Simulation summary

| formula | symmetry | case | experiment | theory | remark | result |
|---|---|---|---|---|---|---|
| Li$_2$FeNiO$_4$ | I$\bar{4}$m2, tetragonal | - | - | PET-OMat-S (machine-learned potential) | without LO-TO splitting | highest Γ-point phonon frequency 518 cm^-1 |
| TiO2 | Fd-3m | Ga substituting for Ti, 1 in 8 | - | DFT-PBEsol | doubtful: it includes the strain energy of another functional's geometry | substitution energy 6.5 eV |
| Nb$_4$Co$_4$Sn$_3$Pb | P$\bar{4}$3m, cubic | arsenic incorporated on the tin sublattice, 1 in 6 | - | DFT-PBEsol | - | substitution energy 0.0 eV |
| TiCoSi(100) slab | Pnma, orthorhombic | 9.2 Å film | - | DFT-PBE | - | ⟨d$_{NN}$⟩ 2.345 Å; slab thickness between the outermost nuclei 8.863 Å; shortest interatomic contact 2.200 Å |
| Ba2TiSnO6 | P4mm | - | - | DFT-PBE | doubtful: it includes the strain energy of another functional's geometry | E$_f$ -2.5 eV atom⁻¹ |
| Nb$_2$MoSi$_6$(001) slab | C222, orthorhombic | 13.1 Å film | - | DFT (r2SCAN) | - | ⟨d$_{NN}$⟩ 2.548 Å; slab thickness between the outermost nuclei 10.89 Å; shortest interatomic contact 2.530 Å |
| cubic Laves phase ZrV$_2$ | - | neutral zirconium-on-vanadium antisite defect, 24-atom cell | - | DFT (r2SCAN) | - | DOS within ~0.4 eV of E$_F$ 1.714 states/eV per atom |
| Sr$_2$HfTiO$_6$ | P4/mmm, tetragonal | - | - | DFT-PBEsol | - | length of lattice vector a 5.640 Å; unit cell dimension c 4.019 Å; density 6.464 g/cm^3; ⟨d$_{NN}$⟩ 2.137 Å; mean bond length at the Sr site for 12-fold coordination 2.828 Å |
| PdNiSi$_2$(100) slab | Pmn2$_1$, orthorhombic | 6.8 Å film | - | DFT-PBEsol | doubtful: it includes the strain energy of another functional's geometry | surface energy σ 1.7 J/m2 |
| MgGa$_2$SnN$_4$ | Pm, monoclinic | - | - | DFT-PBEsol | - | bulk modulus K 152 GPa |
| Ru2Al3 | - | (001) film, about 7 Å thick, with Cu for the outermost Al | - | DFT-PBE | - | ⟨d$_{NN}$⟩ 2.595 Å; height difference Δz between the highest and lowest atoms 5.536 Å; substituent–host nearest-neighbor distance in the film 2.598 Å |
| cubic strontium fluoride(111) slab | - | 13.3 Å film | - | DFT-PBEsol | - | ⟨d$_{NN}$⟩ 2.483 Å; slab thickness between the outermost nuclei 11.60 Å; shortest interatomic contact 2.475 Å |
| Al2O3 | R-3 | (11-20) surface, 7.2 Å film | - | DFT (r2SCAN) | - | E$_{vac}$ − E$_{VBM}$ 7.6 eV |
| SnGeO$_4$ | P2$_1$/c, monoclinic | - | - | DFT (r2SCAN) | doubtful: it includes the strain energy of another functional's geometry | E$_f$ -1.7 eV atom⁻¹ |
| YTaO4 | P21/c | (010) surface, 4.9 Å film | - | MACE-MPA-0 (machine-learned potential) | - | surface energy σ 0.7 J/m2 |
| FeNiB$_2$ | Amm2, orthorhombic | - | - | DFT-PBEsol | - | length of lattice vector a 2.990 Å; unit-cell parameter b 2.853 Å; unit cell dimension c 7.264 Å; density 7.297 g/cm^3; ⟨d$_{NN}$⟩ 1.950 Å; shortest interatomic contact 1.823 Å |
| GePb$_3$C$_3$Sn | Pmm2, orthorhombic | - | - | DFT-PBEsol | - | E$_f$ 1.1 eV atom⁻¹ |
| BC$_2$N | Pmm2, orthorhombic | neutral carbon vacancy (next to 2 B and 2 C), 32-atom cell, from the pure elements | - | optB88-vdW | doubtful: it includes the strain energy of another functional's geometry | defect formation energy 5.4 eV |
| Zr$_2$CN | R$\bar{3}$m, rhombohedral | boron incorporated on the carbon sublattice, 1 in 8 | - | r2SCAN+SOC | - | DOS within ~0.4 eV of E$_F$ 0.254 states/eV per atom |
| K$_2$AgAs | Cmcm, orthorhombic | tin incorporated on the arsenic sublattice, 25% Sn | - | DFT (r2SCAN) | - | total spin moment per cell 1 Bohr magnetons; largest on-site spin moment 0.257 Bohr magnetons |
| Al3P2As | Pmn21 | - | - | RPBE | - | harmonic average of the effective mass of holes over crystal directions 0.409 m_e |
| TaMoN(100) slab | P4/nmm, tetragonal | 6.2 Å film | - | DFT (LDA) | - | DOS within ~0.2 eV of E$_F$ 0.698 states/eV per atom |
| open-framework silicon (Si24) | - | - | a = 3.818, b = 10.692, c = 12.637 Å (powder X-ray diffraction, on the paper's own axes), density = 2.163 g/cm³ (Si24) | DFT-PBEsol | - | length of lattice vector a 3.825 Å; unit-cell parameter b 10.70 Å; unit cell dimension c 12.65 Å; density 2.163 g/cm^3; ⟨d$_{NN}$⟩ 2.339 Å; minimum interatomic distance excluding H atoms 2.335 Å |
| ScAlN$_2$(110) slab | P4/mmm, tetragonal | 8.6 Å film | - | DFT-PBE | - | E$_{vac}$ − E$_{VBM}$ 3.7 eV |